At the MACE-MPA-0 (machine-learned potential) level, ordered RuSn0.25Si0.75 [R3, no. 146] shows an elastic constant C44 of 87.29 GPa, a VRH Poisson's ratio of 0.263, a polycrystalline longitudinal elastic wave velocity v_l of 5.720 km s⁻¹, a polycrystalline shear wave velocity of 3.245 km s⁻¹ and a θ_D^el of 441.4 K.

At the PET-OMat-S (machine-learned potential) level, ZrNiSi4 [R-3m] shows an elastic constant C44 of 75.72 GPa.

At the MACE-MPA-0 (machine-learned potential) level, Sr3Zr2SnO9 [P4/mmm, no. 123] shows an elastic constant C44 of 71.69 GPa, a VRH Poisson's ratio of 0.257, a polycrystalline longitudinal elastic wave velocity v_l of 6.962 km s⁻¹, a polycrystalline shear wave velocity of 3.980 km s⁻¹ and a θ_D^el of 540.1 K.

At the SevenNet-l3i5 (machine-learned potential) level, SnO2 [P3221] shows an elastic constant C44 of 6.80 GPa, a VRH Poisson's ratio of 0.303, a polycrystalline longitudinal elastic wave velocity v_l of 2.303 km s⁻¹, a polycrystalline shear wave velocity of 1.225 km s⁻¹ and a θ_D^el of 155.4 K. Experiment gives SnO2 (P42/mnm) a Poisson's ratio of 0.29 (single crystal, Voigt-Reuss-Hill average of ultrasonic elastic constants) and a longitudinal speed of sound of 7.046 km/s (single crystal, Voigt-Reuss-Hill average of ultrasonic elastic constants). Experiment gives SnO2 (cassiterite, P42/mnm) a transverse speed of sound of 3.4 km/s (mean value for mineral). Experiment gives SnO2 (rutile, P42/mnm) a Debye temperature of 563 K.